First-principles data

Experiment gives LaSe (Fm-3m) a formation enthalpy of -398.5 kJ/mol (298.15 K, derived from measured atomisation enthalpy, Knudsen effusion mass spectrometry). With DFT (r2SCAN), we obtain for rock-salt lanthanum monoselenide a heat of formation of -2.26 eV/atom. Calculations on NaPt₂AlO₆ (C2/m, #12) with r2SCAN+rVV10 yield a heat of formation of -1.50 eV/atom. When Hg3(AsF6)2 (P21/c) is measured, the volume is 16.97 Å³/atom (diffraction). Calculations on Hg₃(AsF₆)₂ (C2/m, #12) with r2SCAN+D4 yield an atomic volume of 16.3 Å³/atom. With HSEsol, we obtain for CsAlTeS (Ima2, #46) a calculated bandgap of 3.43 eV. With DFT (r2SCAN), we obtain for SrLaZnTaO₆ (F4̄3m, #216) a r2SCAN electronic dielectric constant of 4.61. Calculations on Ba₂HgCdO₄ (P4/mmm, #123) with DFT (r2SCAN) yield a magnetic moment per atom of 0.00 μB per atom. Calculations on Pd2Se3S (P21) with hybrid DFT (HSE06) yield a calculated bandgap of 0.70 eV. Calculations on GeAs₄Te₇ (P3m1, #156) with optB86b-vdW yield a magnetic moment per atom of 0.00 μB per atom. Calculations on Ba2Sr(O2)3 (P-62m) with hybrid DFT (HSE06) yield a calculated bandgap of 4.48 eV. With DFT (r2SCAN), we obtain for WTc₄N₃ (P6̄m2, #187) a G of 168.2 GPa and a tensile modulus of 437 GPa. With DFT (r2SCAN), we obtain for BaZnO₂ (barium zincate) (P4/mmm, #123) a theoretical density of 6.18 g/cm3, an energy relative to the most stable decomposition products of 227 meV per atom and a crystal binding energy relative to isolated atoms of 4.33 eV/atom. With hybrid DFT (HSE06), we obtain for NaMgSb (P4/nmm, #129) a calculated direct band gap of 1.69 eV. Calculations on Li₂WO₄·H₂O (P2/c, #13) with r2SCAN+rVV10 yield a theoretical density of 4.69 g/cm3, an energy relative to the most stable decomposition products of 33 meV per atom and a crystal binding energy relative to isolated atoms of 5.04 eV/atom. With hybrid DFT (HSE06), we obtain for Cu₂PtCl₆ (Pnnm, #58) a calculated direct band gap of 1.82 eV. Calculations on CsBF4 (F-43m) with r2SCAN0 yield a calculated bandgap of 10.82 eV. With hybrid DFT (HSE06), we obtain for Rb₂LiYSb₂ (P4̄m2, #115) a calculated direct band gap of 2.34 eV. With DFT (r2SCAN), we obtain for Ti₉N (P3̄m1, #164) a magnetic moment per atom of 0.02 μB per atom. In the lab, Cd (α) shows a formation enthalpy of -0.14 kcal/mol, or -0.00607 eV/atom (298 K, relative to γ-Cd). With DFT (r2SCAN), we obtain for Cd (cadmium) (P3̄m1, #164) a heat of formation of 0.01 eV/atom. With hybrid DFT (HSE06), we obtain for BaBiO(BO₃) (C2/m, #12) a calculated bandgap of 4.69 eV. With r2SCAN+U, we obtain for La₅Cr₃Tc₃O₁₈ (P1, #1) a magnetic moment per atom of 0.00 μB per atom. With a fit to the RPA's screening (on r2SCAN's bands), we obtain for cubic scandium fluoride a range-separation parameter of the model dielectric function of 1.33 Å⁻¹. Calculations on CuMnF₄ (P1̄, #2) with r2SCAN+U yield a maximum magnetic moment on an individual atom of 4.16 Bohr magnetons, a magnetic polarization J of 0.64 T and an energy change from FM to the most stable non-FM ordering of -58 meV per magnetic atom. With DFT (r2SCAN), we obtain for Sc₄CF₆ (P4₂/nmc, #137) an atomic volume of 12.9 Å³/atom. Calculations on Na6BiH2Br (P4/mmm) with r2SCAN+rVV10 yield a heat of formation of -0.61 eV/atom.